| compound | space group | theory | result | observed |
|---|---|---|---|---|
| alpha-silver vanadium trioxide | - | r2SCAN+U, harmonic | lowest optical phonon at Γ (negative if imaginary) by r2SCAN+U 37 cm⁻¹; highest phonon at Γ without the LO shift by r2SCAN+U 911 cm⁻¹; lowest phonon among the waves that double the cell (negative if imaginary) by r2SCAN+U 22 cm⁻¹; most imaginary phonon (negative, or 0 if there is none) by r2SCAN+U 0 cm⁻¹; top of the phonon spectrum by r2SCAN+U 947 cm⁻¹; mean phonon frequency by r2SCAN+U 338 cm⁻¹ | highest zone-centre phonon = 930 cm⁻¹ (powder, ATR-FTIR) |
| trigonal Na2O8P2V | #147 | harmonic phonons (r2SCAN+U, with PBEsol+U's Born charges) | lowest optical phonon at Γ (negative if imaginary) by r2SCAN+U 85 cm⁻¹; highest phonon at Γ without the LO shift by r2SCAN+U 1204 cm⁻¹; lowest phonon among the waves that double the cell (negative if imaginary) by r2SCAN+U -27 cm⁻¹; most imaginary phonon (negative, or 0 if there is none) by r2SCAN+U -27 cm⁻¹; top of the phonon spectrum by r2SCAN+U 1209 cm⁻¹ | - |